Simulation summary

DFT-PBEsol gives ZrSnGe2O8 in C222 a shear modulus (Hill average) of 56.65 GPa, a Young's modulus (Hill average) of 153.0 GPa, a highest zone-centre vibration of the computed cell of 816.2 cm⁻¹, an energy of mixing from SnGeO4 and ZrGeO4 in the I-4m2 structure of 8.612 meV/atom, a Poisson's ratio (Hill average) of 0.350 and a longitudinal speed of sound in a polycrystal of 6.737 km/s.

PET-MAD-S 1.6 (machine-learned potential) predicts that MoSi2C3 in P3m1 has a shear modulus (Hill average) of 107.5 GPa, a Young's modulus (Hill average) of 275.9 GPa, an elastic constant C11 of 384.8 GPa, an elastic constant C12 of 117.9 GPa, an elastic constant C13 of 106.4 GPa and an elastic constant C33 of 484.9 GPa.

DFT-PBEsol gives cubic germanium telluride a shear modulus (Hill average) of 48.00 GPa, a Young's modulus (Hill average) of 112.8 GPa, an elastic constant C11 of 181.5 GPa, an elastic constant C12 of -3.76 GPa and an elastic constant C44 of 29.90 GPa. Measurements on GeTe (R3m) find a shear modulus of 20 GPa (resonant ultrasound spectroscopy at room temperature) and a Young's modulus of 50.9 GPa (resonant ultrasound spectroscopy at room temperature).

PET-OMat-S (machine-learned potential) gives Co2Pt3CuAl6 in Pmm2 a shear modulus (Hill average) of 56.46 GPa, a Young's modulus (Hill average) of 152.1 GPa and a highest zone-centre vibration of the computed cell of 353.1 cm⁻¹.

PET-OMat-S (machine-learned potential) gives Cd2Al3CrS8 in R-3m, no. 166 a shear modulus (Hill average) of 30.41 GPa, a Young's modulus (Hill average) of 81.10 GPa, a highest zone-centre vibration of the computed cell of 409.0 cm⁻¹, an energy of mixing from CdCr2S4 and CdAl2S4 in the Fd-3m structure of -2.776 meV/atom, a Poisson's ratio (Hill average) of 0.333 and a longitudinal speed of sound in a polycrystal of 5.750 km/s.

SevenNet-0 (machine-learned potential) gives PtNiAl2 in I4/mmm, no. 139 a shear modulus (Hill average) of 22.27 GPa, a Young's modulus (Hill average) of 63.85 GPa, an elastic constant C11 of 202.5 GPa, an elastic constant C12 of 125.7 GPa, an elastic constant C13 of 152.6 GPa and an elastic constant C33 of 170.2 GPa.

PET-OMat-S (machine-learned potential) gives ordered Al0.5In0.5B3N4 in Cm, no. 8 a shear modulus (Hill average) of 114.5 GPa, a Young's modulus (Hill average) of 287.6 GPa, a highest zone-centre vibration of the computed cell of 1181 cm⁻¹, an energy of mixing from AlB3N4 and InB3N4 in the Pm structure of 21.86 meV/atom, a Poisson's ratio (Hill average) of 0.256 and a longitudinal speed of sound in a polycrystal of 9.367 km/s.

EAM (force field) gives Co4Al3Fe in Im-3m a shear modulus (Hill average) of 53.75 GPa, a Young's modulus (Hill average) of 144.8 GPa, a highest zone-centre vibration of the computed cell of 375.8 cm⁻¹ and an energy of mixing from CoFe and CoAl in the Pm-3m structure of -61.47 meV/atom.

CHGNet 0.3.0+D3(BJ) (machine-learned potential) predicts that HfWO5 in Cc, no. 9 has a shear modulus (Hill average) of 50.04 GPa, a Young's modulus (Hill average) of 126.8 GPa, a highest zone-centre vibration of the computed cell of 949.5 cm⁻¹, a Poisson's ratio (Hill average) of 0.267, a longitudinal speed of sound in a polycrystal of 4.331 km/s and a transverse speed of sound in a polycrystal of 2.441 km/s.

Stillinger-Weber (force field) gives ordered HgS0.2Se0.4Te0.4 in R3m, no. 160 a shear modulus (Hill average) of 16.47 GPa, a Young's modulus (Hill average) of 44.42 GPa, an elastic constant C11 of 71.07 GPa, an elastic constant C12 of 37.74 GPa, an elastic constant C13 of 36.03 GPa and an elastic constant C33 of 78.27 GPa.

SevenNet-0+D3(BJ) (machine-learned potential) gives BaSeS in Cc, no. 9 a shear modulus (Hill average) of 6.93 GPa and a Young's modulus (Hill average) of 19.43 GPa.

MACE-MPA-0 (machine-learned potential) predicts that ordered ZnGe0.5Sn0.25Si0.25N2 in P1, no. 1 has a shear modulus (Hill average) of 85.94 GPa, a Young's modulus (Hill average) of 219.3 GPa and a highest zone-centre vibration of the computed cell of 780.0 cm⁻¹.